Relaxed structures from a DFT study of Ba on Si's site in Si (Fd-3m)

They can include metastable forms and reference structures, such as a clean host or a free molecule. Learned potentials proposed many of the starting structures, and made any amorphous part.

A periodic cell (BaSi53, charge +2), relaxed in r2SCAN with forces of up to 0.11 eV/Å left:
54
Lattice="8.1665 -8.1665 0 8.1665 0 8.1665 0 -8.1665 8.1665" pbc="T T T"
Ba 8.827 -7.486 1.829
Si 4.788 -3.419 2.077
Si 6.865 -5.515 2.507
Si 2.634 -1.28 2.495
Si 3.385 -4.788 3.389
Si 8.853 -10.331 3.469
Si 5.993 -7.473 3.473
Si 7.5 -8.829 4.737
Si 10.186 -6.143 4.724
Si 4.697 -6.085 4.829
Si 2.085 -3.462 4.814
Si 7.454 -3.329 4.824
Si 4.827 -0.716 4.806
Si 8.798 -12.981 6.073
Si 6.115 -10.22 6.054
Si 11.592 -10.221 6.146
Si 3.353 -7.544 6.086
Si 8.848 -7.485 6.112
Si 6.112 -4.741 6.152
Si 1.887 -6.278 7.342
Si 7.625 -0.537 7.32
Si 7.514 -11.538 7.41
Si 4.796 -8.832 7.422
Si 12.9 -6.146 7.407
Si 10.198 -3.432 7.42
Si 10.215 -8.847 7.451
Si 7.488 -6.12 7.454
Si 4.768 -3.396 7.529
Si 6.092 -12.894 8.696
Si 3.468 -10.271 8.723
Si 11.467 -13.031 8.75
Si 8.843 -10.201 8.804
Si 14.396 -10.101 8.753
Si 6.135 -7.495 8.806
Si 11.568 -7.476 8.805
Si 8.861 -4.768 8.808
Si 10.191 -11.592 10.12
Si 12.955 -8.825 10.127
Si 4.743 -6.141 10.117
Si 7.508 -3.377 10.122
Si 7.497 -8.841 10.156
Si 10.21 -6.127 10.158
Si 14.271 -12.906 11.458
Si 11.592 -10.231 11.463
Si 8.852 -7.484 11.511
Si 11.691 -15.661 11.618
Si 8.83 -12.802 11.626
Si 6.159 -10.18 11.553
Si 12.931 -11.571 12.839
Si 10.24 -8.87 12.803
Si 7.465 -6.094 12.797
Si 14.342 -15.592 14.232
Si 11.575 -12.924 14.213
Si 8.917 -10.155 14.248

A periodic cell (BaSi53, charge -1, net moment 1 μB), relaxed in HSE06:
54
Lattice="8.1665 -8.1665 0 8.1665 0 8.1665 0 -8.1665 8.1665" pbc="T T T"
Ba 8.853 -7.481 1.834
Si 4.763 -3.406 1.952
Si 6.802 -5.435 2.601
Si 2.736 -1.362 2.601
Si 8.837 -10.306 3.444
Si 6.024 -7.497 3.443
Si 3.419 -4.75 3.361
Si 7.498 -8.835 4.713
Si 10.2 -6.134 4.717
Si 4.708 -6.117 4.775
Si 2.052 -3.458 4.774
Si 7.479 -3.343 4.776
Si 4.827 -0.688 4.776
Si 8.882 -12.991 6.105
Si 6.124 -10.21 6.061
Si 11.585 -10.22 6.102
Si 3.34 -7.453 6.108
Si 8.848 -7.486 6.105
Si 6.113 -4.751 6.102
Si 7.521 -11.565 7.391
Si 10.219 -8.857 7.448
Si 4.767 -8.814 7.392
Si 12.931 -6.159 7.387
Si 7.478 -6.116 7.447
Si 10.175 -3.405 7.386
Si 1.899 -6.264 7.478
Si 4.766 -3.402 7.483
Si 7.639 -0.533 7.483
Si 11.502 -12.997 8.695
Si 6.129 -12.937 8.69
Si 3.398 -10.206 8.691
Si 14.363 -10.139 8.694
Si 8.834 -10.211 8.807
Si 6.123 -7.5 8.806
Si 11.574 -7.472 8.803
Si 8.862 -4.76 8.803
Si 10.217 -11.598 10.115
Si 12.963 -8.853 10.111
Si 4.737 -6.116 10.114
Si 7.483 -3.37 10.113
Si 7.477 -8.858 10.175
Si 10.217 -6.117 10.171
Si 14.295 -12.929 11.487
Si 6.104 -10.23 11.529
Si 11.572 -10.206 11.486
Si 8.847 -7.487 11.526
Si 11.676 -15.638 11.617
Si 8.863 -12.829 11.617
Si 12.933 -11.567 12.844
Si 10.218 -8.855 12.87
Si 7.48 -6.116 12.869
Si 11.575 -12.926 14.224
Si 14.359 -15.685 14.276
Si 8.815 -10.144 14.274

A periodic cell (BaSi53, charge -2), relaxed in HSE06:
54
Lattice="8.1665 -8.1665 0 8.1665 0 8.1665 0 -8.1665 8.1665" pbc="T T T"
Ba 8.854 -7.482 1.833
Si 4.757 -3.411 1.888
Si 6.737 -5.358 2.717
Si 2.812 -1.428 2.716
Si 3.435 -4.732 3.341
Si 8.823 -10.283 3.435
Si 6.047 -7.51 3.435
Si 7.486 -8.848 4.732
Si 4.718 -6.116 4.741
Si 10.217 -6.119 4.743
Si 2.051 -3.447 4.741
Si 7.478 -3.355 4.74
Si 4.816 -0.689 4.74
Si 8.905 -12.985 6.099
Si 6.116 -10.219 6.083
Si 11.591 -10.225 6.087
Si 8.848 -7.486 6.112
Si 3.348 -7.43 6.1
Si 6.107 -4.745 6.087
Si 7.519 -11.593 7.393
Si 10.226 -8.867 7.446
Si 4.742 -8.816 7.393
Si 12.953 -6.163 7.382
Si 7.467 -6.108 7.446
Si 10.172 -3.381 7.381
Si 1.891 -6.275 7.486
Si 4.77 -3.398 7.483
Si 7.652 -0.517 7.488
Si 6.149 -12.971 8.709
Si 11.504 -12.996 8.684
Si 3.365 -10.184 8.709
Si 14.368 -10.134 8.685
Si 8.831 -10.223 8.803
Si 6.112 -7.503 8.803
Si 11.581 -7.47 8.797
Si 8.864 -4.752 8.797
Si 10.224 -11.604 10.116
Si 12.972 -8.853 10.11
Si 4.731 -6.11 10.114
Si 7.481 -3.363 10.111
Si 7.463 -8.871 10.176
Si 10.223 -6.111 10.17
Si 14.303 -12.934 11.486
Si 6.075 -10.259 11.509
Si 11.567 -10.197 11.485
Si 8.844 -7.49 11.518
Si 11.654 -15.616 11.615
Si 8.886 -12.851 11.615
Si 12.935 -11.565 12.842
Si 10.214 -8.849 12.877
Si 7.485 -6.12 12.877
Si 11.586 -12.915 14.245
Si 14.351 -15.708 14.267
Si 8.791 -10.15 14.266

A periodic cell (BaSi53, net moment 2 μB), relaxed in HSE06:
54
Lattice="8.1665 -8.1665 0 8.1665 0 8.1665 0 -8.1665 8.1665" pbc="T T T"
Ba 8.836 -7.492 1.809
Si 4.772 -3.416 1.955
Si 6.821 -5.451 2.614
Si 2.712 -1.34 2.613
Si 8.825 -10.308 3.45
Si 3.415 -4.755 3.358
Si 6.021 -7.505 3.451
Si 7.494 -8.837 4.744
Si 10.202 -6.131 4.742
Si 4.704 -6.112 4.781
Si 2.058 -3.459 4.774
Si 7.475 -3.344 4.772
Si 4.82 -0.695 4.764
Si 8.865 -12.993 6.098
Si 6.113 -10.22 6.075
Si 11.593 -10.227 6.104
Si 3.339 -7.473 6.105
Si 8.849 -7.485 6.12
Si 6.105 -4.741 6.106
Si 7.524 -11.568 7.4
Si 10.226 -8.862 7.445
Si 4.766 -8.814 7.405
Si 12.93 -6.161 7.394
Si 7.472 -6.108 7.445
Si 10.176 -3.403 7.399
Si 7.632 -0.534 7.432
Si 1.892 -6.271 7.45
Si 4.769 -3.397 7.502
Si 11.495 -13.004 8.707
Si 6.125 -12.935 8.702
Si 3.414 -10.223 8.713
Si 14.372 -10.126 8.71
Si 8.838 -10.209 8.803
Si 6.127 -7.496 8.804
Si 11.572 -7.474 8.802
Si 8.86 -4.762 8.803
Si 10.219 -11.591 10.111
Si 12.958 -8.847 10.113
Si 4.744 -6.114 10.108
Si 7.485 -3.374 10.112
Si 7.481 -8.855 10.167
Si 10.216 -6.119 10.166
Si 14.292 -12.925 11.481
Si 6.112 -10.225 11.52
Si 11.576 -10.208 11.483
Si 8.848 -7.487 11.52
Si 11.672 -15.621 11.61
Si 8.877 -12.827 11.613
Si 12.934 -11.567 12.841
Si 10.223 -8.855 12.853
Si 7.478 -6.111 12.851
Si 11.584 -12.916 14.236
Si 14.351 -15.665 14.256
Si 8.839 -10.147 14.263

A periodic cell (BaSi53), relaxed in HSE06:
54
Lattice="8.1665 -8.1665 0 8.1665 0 8.1665 0 -8.1665 8.1665" pbc="T T T"
Ba 8.848 -7.478 1.831
Si 4.773 -3.406 2.039
Si 6.862 -5.508 2.462
Si 2.655 -1.293 2.454
Si 8.853 -10.328 3.442
Si 5.999 -7.48 3.442
Si 3.399 -4.773 3.393
Si 7.508 -8.825 4.69
Si 10.186 -6.147 4.684
Si 4.701 -6.122 4.813
Si 2.05 -3.463 4.808
Si 7.483 -3.334 4.816
Si 4.834 -0.684 4.813
Si 6.128 -10.204 6.04
Si 8.866 -13.001 6.117
Si 11.592 -10.226 6.118
Si 3.328 -7.471 6.125
Si 8.849 -7.485 6.095
Si 6.106 -4.745 6.119
Si 7.526 -11.535 7.387
Si 10.219 -8.851 7.44
Si 4.795 -8.812 7.392
Si 12.906 -6.158 7.388
Si 7.483 -6.117 7.441
Si 10.178 -3.433 7.389
Si 1.888 -6.271 7.492
Si 4.765 -3.403 7.508
Si 7.645 -0.528 7.498
Si 11.493 -13.005 8.702
Si 6.099 -12.895 8.661
Si 3.44 -10.244 8.666
Si 14.37 -10.133 8.704
Si 8.842 -10.2 8.808
Si 6.134 -7.493 8.808
Si 11.567 -7.475 8.808
Si 8.859 -4.769 8.809
Si 10.215 -11.593 10.113
Si 12.954 -8.855 10.112
Si 4.742 -6.117 10.111
Si 7.481 -3.379 10.113
Si 7.49 -8.845 10.173
Si 10.211 -6.125 10.173
Si 14.291 -12.929 11.489
Si 11.571 -10.21 11.489
Si 8.85 -7.485 11.539
Si 11.696 -15.664 11.607
Si 8.834 -12.807 11.61
Si 6.137 -10.198 11.561
Si 12.931 -11.57 12.84
Si 10.223 -8.859 12.871
Si 7.476 -6.112 12.869
Si 11.566 -12.937 14.203
Si 14.372 -15.669 14.291
Si 8.834 -10.134 14.291

A periodic cell (BaSi53, charge +2, net moment 2 μB), relaxed in HSE06 with forces of up to 0.11 eV/Å left:
54
Lattice="8.1665 -8.1665 0 8.1665 0 8.1665 0 -8.1665 8.1665" pbc="T T T"
Ba 8.406 -7.894 1.036
Si 4.803 -3.369 2.074
Si 7.041 -5.611 2.437
Si 2.541 -1.116 2.411
Si 8.848 -10.26 3.438
Si 6.067 -7.482 3.445
Si 3.417 -4.745 3.399
Si 7.53 -8.802 4.74
Si 4.75 -6.088 4.788
Si 10.203 -6.127 4.756
Si 2.071 -3.411 4.787
Si 7.506 -3.358 4.793
Si 4.79 -0.65 4.781
Si 8.841 -12.923 6.125
Si 6.156 -10.18 6.089
Si 11.589 -10.19 6.127
Si 3.412 -7.494 6.127
Si 8.864 -7.468 6.134
Si 6.14 -4.741 6.13
Si 6.946 -1.239 6.876
Si 2.142 -6.026 7.377
Si 7.529 -11.509 7.457
Si 4.828 -8.807 7.457
Si 10.221 -8.84 7.465
Si 7.494 -6.111 7.464
Si 12.911 -6.113 7.488
Si 4.723 -3.439 7.476
Si 10.233 -3.434 7.486
Si 6.112 -12.859 8.753
Si 3.484 -10.229 8.751
Si 8.862 -10.171 8.846
Si 6.162 -7.47 8.846
Si 11.553 -7.469 8.835
Si 8.865 -4.78 8.835
Si 11.557 -12.941 8.878
Si 14.223 -10.279 8.861
Si 10.219 -11.528 10.184
Si 7.503 -8.83 10.202
Si 12.919 -8.818 10.173
Si 4.802 -6.114 10.183
Si 10.229 -6.104 10.206
Si 7.513 -3.417 10.175
Si 8.864 -7.47 11.548
Si 11.611 -15.591 11.58
Si 8.906 -12.877 11.589
Si 14.303 -12.911 11.565
Si 6.161 -10.163 11.597
Si 11.594 -10.197 11.565
Si 12.955 -11.549 12.916
Si 10.237 -8.811 12.888
Si 7.521 -6.103 12.892
Si 14.297 -15.565 14.268
Si 11.59 -12.922 14.259
Si 8.958 -10.204 14.275

A periodic cell (BaSi53, charge +2), relaxed in HSE06 with forces of up to 0.10 eV/Å left:
54
Lattice="8.1665 -8.1665 0 8.1665 0 8.1665 0 -8.1665 8.1665" pbc="T T T"
Ba 8.377 -7.938 1.27
Si 4.79 -3.383 2.045
Si 7.024 -5.558 2.508
Si 2.598 -1.136 2.494
Si 3.417 -4.75 3.393
Si 8.852 -10.277 3.462
Si 6.051 -7.476 3.468
Si 7.525 -8.808 4.742
Si 4.713 -6.108 4.803
Si 10.22 -6.114 4.769
Si 2.061 -3.449 4.797
Si 7.473 -3.369 4.753
Si 4.799 -0.692 4.754
Si 6.15 -10.181 6.093
Si 11.584 -10.207 6.112
Si 8.866 -7.466 6.125
Si 6.123 -4.748 6.112
Si 8.898 -12.969 6.154
Si 3.358 -7.434 6.16
Si 7.063 -1.112 6.978
Si 7.549 -11.526 7.425
Si 4.805 -8.785 7.428
Si 10.23 -8.836 7.454
Si 1.925 -6.234 7.533
Si 7.494 -6.101 7.453
Si 12.932 -6.118 7.481
Si 4.708 -3.457 7.472
Si 10.218 -3.409 7.48
Si 11.495 -13.003 8.793
Si 6.147 -12.865 8.752
Si 14.213 -10.286 8.834
Si 3.468 -10.192 8.752
Si 8.867 -10.178 8.823
Si 6.154 -7.465 8.824
Si 11.564 -7.467 8.826
Si 8.865 -4.771 8.826
Si 10.254 -11.53 10.141
Si 4.801 -6.08 10.141
Si 7.518 -8.814 10.167
Si 12.932 -8.813 10.167
Si 10.231 -6.103 10.191
Si 7.518 -3.404 10.166
Si 14.306 -12.905 11.549
Si 6.167 -10.166 11.532
Si 11.597 -10.193 11.55
Si 8.867 -7.467 11.537
Si 11.645 -15.56 11.567
Si 8.944 -12.855 11.567
Si 12.959 -11.542 12.903
Si 10.261 -8.789 12.875
Si 7.545 -6.073 12.875
Si 14.323 -15.554 14.241
Si 8.953 -10.181 14.242
Si 11.603 -12.902 14.273

A periodic cell (BaSi53, charge +2), relaxed in DD-RSH-CAM:
54
Lattice="8.1665 -8.1665 0 8.1665 0 8.1665 0 -8.1665 8.1665" pbc="T T T"
Ba 8.285 -8.016 1.1
Si 4.796 -3.376 2.055
Si 7.092 -5.602 2.494
Si 2.553 -1.064 2.472
Si 8.842 -10.258 3.442
Si 6.07 -7.491 3.449
Si 3.418 -4.75 3.386
Si 7.524 -8.811 4.748
Si 4.734 -6.104 4.782
Si 10.225 -6.101 4.8
Si 2.062 -3.434 4.779
Si 7.484 -3.34 4.788
Si 4.805 -0.674 4.774
Si 8.896 -12.957 6.148
Si 6.155 -10.18 6.106
Si 11.582 -10.206 6.111
Si 8.864 -7.467 6.132
Si 6.125 -4.746 6.113
Si 3.379 -7.435 6.15
Si 6.959 -1.228 6.865
Si 7.554 -11.524 7.438
Si 4.814 -8.78 7.437
Si 10.23 -8.838 7.456
Si 1.948 -6.218 7.502
Si 7.494 -6.099 7.455
Si 12.946 -6.114 7.497
Si 4.678 -3.485 7.474
Si 10.232 -3.4 7.499
Si 11.482 -13.014 8.818
Si 6.155 -12.859 8.776
Si 14.187 -10.315 8.82
Si 3.48 -10.181 8.774
Si 8.871 -10.175 8.835
Si 6.16 -7.46 8.835
Si 11.566 -7.471 8.826
Si 8.864 -4.768 8.828
Si 10.25 -11.528 10.158
Si 7.518 -8.815 10.179
Si 12.932 -8.824 10.161
Si 4.803 -6.08 10.155
Si 10.232 -6.103 10.187
Si 7.509 -3.403 10.162
Si 8.871 -7.463 11.54
Si 11.637 -15.538 11.588
Si 14.31 -12.903 11.557
Si 8.953 -12.85 11.597
Si 6.168 -10.157 11.556
Si 11.602 -10.192 11.557
Si 12.966 -11.538 12.912
Si 10.268 -8.784 12.876
Si 7.546 -6.073 12.88
Si 14.331 -15.55 14.252
Si 11.619 -12.893 14.293
Si 8.977 -10.168 14.262

A periodic cell (BaSi53, charge +1, net moment 1 μB), relaxed in DD-RSH-CAM with forces of up to 0.12 eV/Å left:
54
Lattice="8.1665 -8.1665 0 8.1665 0 8.1665 0 -8.1665 8.1665" pbc="T T T"
Ba 8.83 -7.474 1.834
Si 4.787 -3.418 2.052
Si 6.857 -5.505 2.487
Si 2.637 -1.279 2.459
Si 8.849 -10.323 3.448
Si 3.397 -4.777 3.4
Si 5.999 -7.48 3.453
Si 7.51 -8.82 4.714
Si 10.179 -6.152 4.705
Si 4.701 -6.112 4.825
Si 2.061 -3.457 4.811
Si 7.478 -3.334 4.826
Si 4.825 -0.693 4.811
Si 6.125 -10.21 6.041
Si 8.835 -12.998 6.099
Si 11.597 -10.23 6.135
Si 3.333 -7.507 6.115
Si 8.848 -7.485 6.116
Si 6.103 -4.737 6.138
Si 7.525 -11.535 7.393
Si 10.221 -8.854 7.446
Si 4.799 -8.821 7.404
Si 1.869 -6.292 7.428
Si 12.902 -6.155 7.393
Si 7.479 -6.113 7.448
Si 10.187 -3.436 7.402
Si 7.652 -0.514 7.421
Si 4.766 -3.4 7.533
Si 11.472 -13.028 8.717
Si 6.096 -12.895 8.67
Si 3.461 -10.264 8.689
Si 14.391 -10.109 8.722
Si 8.845 -10.202 8.809
Si 6.135 -7.493 8.81
Si 11.566 -7.477 8.809
Si 8.857 -4.769 8.811
Si 10.207 -11.6 10.111
Si 12.959 -8.843 10.114
Si 4.737 -6.126 10.109
Si 7.49 -3.373 10.113
Si 7.488 -8.849 10.168
Si 10.215 -6.121 10.17
Si 14.283 -12.921 11.469
Si 11.579 -10.218 11.471
Si 8.851 -7.486 11.524
Si 11.687 -15.661 11.606
Si 8.835 -12.808 11.614
Si 6.145 -10.194 11.567
Si 12.931 -11.57 12.834
Si 10.233 -8.863 12.837
Si 7.472 -6.103 12.833
Si 11.568 -12.934 14.202
Si 14.364 -15.632 14.265
Si 8.877 -10.136 14.278

A periodic cell (BaSi53, charge -1, net moment 1 μB), relaxed in DD-RSH-CAM with forces of up to 0.11 eV/Å left:
54
Lattice="8.1665 -8.1665 0 8.1665 0 8.1665 0 -8.1665 8.1665" pbc="T T T"
Ba 8.853 -7.48 1.845
Si 4.762 -3.406 1.951
Si 6.8 -5.432 2.603
Si 2.74 -1.365 2.604
Si 8.835 -10.305 3.443
Si 6.024 -7.499 3.443
Si 3.419 -4.75 3.362
Si 7.498 -8.834 4.714
Si 10.2 -6.135 4.718
Si 4.709 -6.117 4.774
Si 2.052 -3.457 4.774
Si 7.479 -3.343 4.775
Si 4.827 -0.688 4.776
Si 8.882 -12.992 6.105
Si 6.124 -10.21 6.061
Si 11.586 -10.221 6.104
Si 3.34 -7.452 6.108
Si 8.848 -7.486 6.107
Si 6.112 -4.749 6.104
Si 7.522 -11.564 7.39
Si 10.219 -8.857 7.447
Si 4.768 -8.812 7.391
Si 12.93 -6.16 7.385
Si 7.477 -6.116 7.447
Si 10.174 -3.406 7.385
Si 1.892 -6.271 7.478
Si 4.766 -3.402 7.488
Si 7.646 -0.525 7.484
Si 11.498 -13.001 8.692
Si 6.13 -12.938 8.688
Si 3.396 -10.206 8.688
Si 14.367 -10.135 8.691
Si 8.834 -10.211 8.807
Si 6.124 -7.5 8.807
Si 11.573 -7.472 8.803
Si 8.862 -4.761 8.803
Si 10.218 -11.599 10.113
Si 12.964 -8.854 10.109
Si 4.736 -6.115 10.111
Si 7.482 -3.369 10.111
Si 7.476 -8.858 10.176
Si 10.217 -6.117 10.171
Si 14.294 -12.929 11.486
Si 6.103 -10.231 11.529
Si 11.572 -10.207 11.486
Si 8.847 -7.487 11.527
Si 11.675 -15.636 11.617
Si 8.865 -12.831 11.617
Si 12.934 -11.567 12.844
Si 10.219 -8.855 12.869
Si 7.479 -6.116 12.868
Si 11.575 -12.926 14.224
Si 14.36 -15.685 14.277
Si 8.815 -10.143 14.274

A periodic cell (BaSi53, charge -2), relaxed in DD-RSH-CAM:
54
Lattice="8.1665 -8.1665 0 8.1665 0 8.1665 0 -8.1665 8.1665" pbc="T T T"
Ba 8.855 -7.482 1.845
Si 4.757 -3.412 1.886
Si 6.735 -5.355 2.719
Si 2.815 -1.431 2.719
Si 3.435 -4.731 3.341
Si 8.822 -10.282 3.434
Si 6.048 -7.511 3.435
Si 7.486 -8.847 4.732
Si 4.719 -6.115 4.74
Si 10.216 -6.12 4.744
Si 2.052 -3.446 4.74
Si 7.477 -3.355 4.739
Si 4.816 -0.69 4.74
Si 8.906 -12.986 6.099
Si 6.117 -10.218 6.083
Si 11.592 -10.226 6.09
Si 8.848 -7.486 6.114
Si 3.348 -7.43 6.1
Si 6.107 -4.743 6.09
Si 7.52 -11.592 7.392
Si 10.227 -8.868 7.446
Si 4.743 -8.815 7.392
Si 12.952 -6.164 7.38
Si 7.467 -6.107 7.446
Si 10.171 -3.382 7.38
Si 1.883 -6.282 7.487
Si 4.77 -3.398 7.487
Si 7.66 -0.509 7.489
Si 6.151 -12.975 8.707
Si 11.5 -13 8.681
Si 3.362 -10.182 8.707
Si 14.372 -10.129 8.681
Si 8.831 -10.222 8.804
Si 6.112 -7.503 8.803
Si 11.58 -7.47 8.797
Si 8.864 -4.753 8.797
Si 10.224 -11.605 10.114
Si 12.973 -8.854 10.107
Si 4.73 -6.11 10.112
Si 7.48 -3.361 10.109
Si 7.463 -8.871 10.177
Si 10.223 -6.111 10.171
Si 14.303 -12.934 11.485
Si 6.074 -10.26 11.509
Si 11.568 -10.197 11.485
Si 8.844 -7.491 11.519
Si 11.653 -15.615 11.615
Si 8.887 -12.852 11.615
Si 12.936 -11.565 12.842
Si 10.214 -8.85 12.876
Si 7.485 -6.12 12.876
Si 11.586 -12.915 14.245
Si 14.352 -15.708 14.267
Si 8.79 -10.149 14.266

A periodic cell (BaSi53, net moment 2 μB), relaxed in DD-RSH-CAM:
54
Lattice="8.1665 -8.1665 0 8.1665 0 8.1665 0 -8.1665 8.1665" pbc="T T T"
Ba 8.836 -7.493 1.824
Si 4.772 -3.416 1.954
Si 6.817 -5.447 2.618
Si 2.717 -1.344 2.617
Si 8.824 -10.308 3.45
Si 3.416 -4.755 3.358
Si 6.021 -7.505 3.451
Si 7.494 -8.837 4.743
Si 10.202 -6.131 4.742
Si 4.704 -6.11 4.78
Si 2.06 -3.458 4.774
Si 7.473 -3.345 4.772
Si 4.819 -0.697 4.763
Si 8.864 -12.992 6.098
Si 6.114 -10.22 6.075
Si 11.594 -10.227 6.106
Si 3.34 -7.474 6.105
Si 8.849 -7.485 6.121
Si 6.105 -4.74 6.108
Si 7.524 -11.566 7.4
Si 10.226 -8.862 7.444
Si 4.767 -8.814 7.405
Si 1.886 -6.278 7.448
Si 12.929 -6.162 7.393
Si 7.472 -6.108 7.445
Si 10.176 -3.405 7.398
Si 7.638 -0.527 7.429
Si 4.769 -3.397 7.507
Si 11.491 -13.008 8.705
Si 6.126 -12.938 8.7
Si 3.411 -10.221 8.712
Si 14.377 -10.122 8.709
Si 8.838 -10.208 8.804
Si 6.127 -7.497 8.805
Si 11.571 -7.474 8.802
Si 8.86 -4.763 8.803
Si 10.219 -11.592 10.109
Si 12.959 -8.847 10.111
Si 4.743 -6.115 10.107
Si 7.486 -3.373 10.11
Si 7.481 -8.855 10.168
Si 10.216 -6.119 10.167
Si 14.292 -12.924 11.48
Si 6.111 -10.226 11.52
Si 11.577 -10.209 11.482
Si 8.848 -7.487 11.52
Si 11.672 -15.62 11.611
Si 8.877 -12.827 11.614
Si 12.934 -11.567 12.841
Si 7.478 -6.11 12.849
Si 10.224 -8.856 12.851
Si 11.583 -12.916 14.235
Si 14.35 -15.664 14.255
Si 8.84 -10.148 14.262

A periodic cell (BaSi53), relaxed in DD-RSH-CAM:
54
Lattice="8.1665 -8.1665 0 8.1665 0 8.1665 0 -8.1665 8.1665" pbc="T T T"
Ba 8.848 -7.477 1.849
Si 4.774 -3.406 2.03
Si 6.852 -5.499 2.479
Si 2.664 -1.302 2.471
Si 8.849 -10.329 3.445
Si 5.998 -7.485 3.445
Si 3.402 -4.77 3.391
Si 7.507 -8.827 4.694
Si 10.187 -6.146 4.688
Si 4.699 -6.12 4.812
Si 2.052 -3.464 4.807
Si 7.48 -3.332 4.815
Si 4.835 -0.686 4.812
Si 6.127 -10.206 6.043
Si 8.864 -13.003 6.115
Si 11.594 -10.229 6.118
Si 3.326 -7.473 6.123
Si 8.849 -7.485 6.098
Si 6.104 -4.742 6.119
Si 7.527 -11.537 7.386
Si 10.221 -8.853 7.439
Si 4.793 -8.811 7.392
Si 12.907 -6.159 7.387
Si 7.481 -6.114 7.44
Si 10.177 -3.432 7.388
Si 1.874 -6.286 7.491
Si 4.765 -3.403 7.512
Si 7.659 -0.514 7.496
Si 11.486 -13.012 8.697
Si 6.104 -12.901 8.66
Si 3.435 -10.24 8.666
Si 14.378 -10.125 8.699
Si 8.841 -10.199 8.807
Si 6.134 -7.493 8.808
Si 11.566 -7.475 8.807
Si 8.859 -4.769 8.809
Si 10.214 -11.595 10.109
Si 12.956 -8.855 10.108
Si 4.74 -6.117 10.108
Si 7.482 -3.377 10.11
Si 7.488 -8.846 10.173
Si 10.213 -6.123 10.173
Si 14.289 -12.927 11.484
Si 11.573 -10.213 11.485
Si 8.85 -7.485 11.536
Si 11.697 -15.66 11.611
Si 8.838 -12.806 11.614
Si 6.134 -10.201 11.558
Si 12.931 -11.569 12.839
Si 10.224 -8.86 12.865
Si 7.475 -6.11 12.863
Si 11.567 -12.935 14.205
Si 14.373 -15.666 14.288
Si 8.836 -10.132 14.289

A periodic cell (BaSi53, charge +2, net moment 2 μB), relaxed in DD-RSH-CAM:
54
Lattice="8.1665 -8.1665 0 8.1665 0 8.1665 0 -8.1665 8.1665" pbc="T T T"
Ba 8.4 -7.9 1.035
Si 4.803 -3.368 2.07
Si 7.041 -5.609 2.441
Si 2.543 -1.115 2.416
Si 8.845 -10.259 3.438
Si 6.069 -7.485 3.444
Si 3.418 -4.745 3.397
Si 7.53 -8.802 4.74
Si 4.751 -6.089 4.787
Si 10.203 -6.127 4.758
Si 2.072 -3.411 4.785
Si 7.507 -3.357 4.793
Si 4.792 -0.651 4.781
Si 8.843 -12.925 6.126
Si 6.156 -10.179 6.09
Si 11.589 -10.19 6.127
Si 3.411 -7.491 6.129
Si 8.864 -7.469 6.134
Si 6.141 -4.741 6.13
Si 6.939 -1.245 6.871
Si 2.135 -6.033 7.384
Si 7.53 -11.509 7.455
Si 4.827 -8.805 7.456
Si 10.221 -8.84 7.464
Si 7.493 -6.111 7.463
Si 12.911 -6.114 7.489
Si 4.723 -3.44 7.474
Si 10.232 -3.434 7.487
Si 6.114 -12.858 8.752
Si 3.483 -10.226 8.75
Si 8.862 -10.171 8.846
Si 6.162 -7.469 8.846
Si 11.552 -7.469 8.835
Si 8.864 -4.781 8.835
Si 11.555 -12.943 8.877
Si 14.223 -10.28 8.862
Si 10.22 -11.527 10.183
Si 7.502 -8.83 10.2
Si 12.918 -8.818 10.173
Si 4.803 -6.112 10.182
Si 10.229 -6.104 10.206
Si 7.513 -3.418 10.174
Si 8.863 -7.47 11.547
Si 11.612 -15.587 11.581
Si 8.91 -12.877 11.589
Si 14.303 -12.911 11.567
Si 6.162 -10.164 11.596
Si 11.594 -10.197 11.566
Si 12.955 -11.548 12.917
Si 10.237 -8.809 12.888
Si 7.522 -6.102 12.891
Si 14.299 -15.564 14.27
Si 11.59 -12.922 14.261
Si 8.959 -10.201 14.277

A periodic cell (BaSi53, charge +2), relaxed in DD-RSH-CAM with forces of up to 0.16 eV/Å left:
54
Lattice="8.1665 -8.1665 0 8.1665 0 8.1665 0 -8.1665 8.1665" pbc="T T T"
Ba 8.337 -7.97 1.186
Si 4.8 -3.372 2.044
Si 7.046 -5.578 2.508
Si 2.575 -1.111 2.488
Si 3.422 -4.744 3.381
Si 8.845 -10.273 3.457
Si 6.054 -7.483 3.466
Si 7.523 -8.811 4.745
Si 4.722 -6.094 4.795
Si 10.224 -6.108 4.783
Si 2.072 -3.44 4.79
Si 7.491 -3.355 4.765
Si 4.805 -0.671 4.761
Si 8.894 -12.956 6.146
Si 6.151 -10.182 6.099
Si 11.589 -10.195 6.107
Si 8.867 -7.465 6.125
Si 6.136 -4.742 6.109
Si 3.374 -7.438 6.152
Si 7 -1.181 6.921
Si 7.55 -11.522 7.435
Si 4.811 -8.784 7.436
Si 10.229 -8.837 7.453
Si 1.955 -6.207 7.5
Si 7.495 -6.103 7.453
Si 12.935 -6.115 7.492
Si 4.696 -3.468 7.46
Si 10.226 -3.408 7.492
Si 11.497 -13 8.809
Si 6.152 -12.866 8.762
Si 14.195 -10.306 8.832
Si 3.469 -10.186 8.76
Si 8.868 -10.173 8.83
Si 6.159 -7.464 8.83
Si 11.563 -7.47 8.826
Si 8.863 -4.772 8.827
Si 10.247 -11.529 10.148
Si 4.801 -6.086 10.147
Si 7.514 -8.818 10.176
Si 12.93 -8.82 10.167
Si 10.232 -6.104 10.19
Si 7.512 -3.407 10.167
Si 8.867 -7.467 11.536
Si 11.632 -15.551 11.574
Si 8.95 -12.862 11.576
Si 14.303 -12.908 11.556
Si 6.168 -10.162 11.551
Si 11.595 -10.196 11.555
Si 12.959 -11.543 12.91
Si 10.259 -8.789 12.878
Si 7.544 -6.078 12.879
Si 14.325 -15.552 14.256
Si 11.609 -12.9 14.285
Si 8.964 -10.178 14.26
